DFT results

r²SCAN run on Cu3SbSe4 (space group I-42m) finished: formation energy from the elements = -0.23 eV/atom; vs experiment: formation enthalpy -178.6 kJ/mol, or -0.2314 eV/atom (powder, 298 K, EMF)
PBEsol run on tetragonal C1 Hf1 N3 Ti3 (space group I4mm, tetragonal) finished: formation energy from the elements = -1.67 eV/atom
HSE06 run on tetragonal Au2 Ca1 Si1 Te4 (space group I4̄2m, tetragonal) finished: formation energy from the elements = -0.46 eV/atom
OFR2 run on tetragonal Ag2 Mg1 Sc3 (space group P4/mmm, tetragonal) finished: formation energy from the elements = -0.19 eV/atom
vdW-DF-C09 run on monoclinic ordered Ga₀.₅Al₀.₅As (space group C2/m, monoclinic) finished: formation energy from the elements = -0.21 eV/atom
PET-OMAD-S (machine-learned potential) run on tetragonal Al4 Cu1 Ir3 (space group P4/mmm, tetragonal) finished: formation energy from the elements = -0.75 eV/atom
SevenNet-l3i5+D3(BJ) (machine-learned potential) run on tetragonal As1 Li1 O4 Zn1 (space group I4̄, tetragonal) finished: formation energy from the elements = -1.59 eV/atom
vdW-DF3-opt2 run on monoclinic Cd3 Se1 Te3 Zn1 (space group Cm, monoclinic) (remark: doubtful: it includes the strain energy of another functional's geometry) finished: formation energy from the elements = -0.41 eV/atom
MACE-MPA-0 (machine-learned potential) run on orthorhombic C1 N1 Nb1 Ta1 (space group Imm2, orthorhombic) finished: formation energy from the elements = -0.63 eV/atom
HSE06 run on AgCuIn2Se4 (space group I-4) finished: formation energy from the elements = -0.57 eV/atom
rev-vdW-DF2 run on rhombohedral Ge1 O6 Ti1 Zn2 (space group R3, rhombohedral) finished: formation energy from the elements = -2.13 eV/atom
PET-MAD-S 1.6 (machine-learned potential) run on tetragonal Au4 Ca1 Mg3 (space group P4/mmm, tetragonal) finished: formation energy from the elements = -0.63 eV/atom
OFR2 run on tetragonal Cu1 Hf4 Zn1 (space group P4/mmm, tetragonal) finished: formation energy from the elements = -0.17 eV/atom
SCAN run on Nb4GeSiN2 (space group P-6m2) (remark: doubtful: it includes the strain energy of another functional's geometry) finished: formation energy from the elements = -0.76 eV/atom
MACE-MPA-0 (machine-learned potential) run on tetragonal H1 I2 Rb1 (space group I4/mcm, tetragonal) finished: formation energy from the elements = -0.91 eV/atom
r²SCAN run on hexagonal Ag1 Cu1 (space group P6/mmm, hexagonal) finished: formation energy from the elements = 0.24 eV/atom
PBEsol run on rhombohedral Al2 Mg3 O6 (space group R3m, rhombohedral) finished: formation energy from the elements = -2.78 eV/atom
PBEsol run on tetragonal Ca1 N1 Pt1 Si1 (space group P4/nmm, tetragonal) finished: formation energy from the elements = -1.10 eV/atom
r2SCAN+D3(BJ) run on Na3TlI4 (space group Cmmm) finished: formation energy from the elements = -1.47 eV/atom
rev-vdW-DF2 run on tetragonal B1 N2 Na2 Rb1 (space group I4/mmm, tetragonal) finished: formation energy from the elements = -0.62 eV/atom
PBEsol+D3(BJ) run on rhombohedral Al1 Ga3 O8 Zn2 (space group R3̄m, rhombohedral) (remark: doubtful: it includes the strain energy of another functional's geometry) finished: formation energy from the elements = -2.10 eV/atom
r²SCAN run on tetragonal La2 Mn2 O3 S2 (space group I4/mmm, tetragonal) finished: formation energy from the elements = -2.60 eV/atom
PET-OMat-S (machine-learned potential) run on tetragonal Co4 Ge3 Ti1 (space group I4/mmm, tetragonal) finished: formation energy from the elements = -0.26 eV/atom
OFR2 run on hexagonal Al3 Ir2 Pd1 Zr3 (space group P6̄2m, hexagonal) finished: formation energy from the elements = -0.92 eV/atom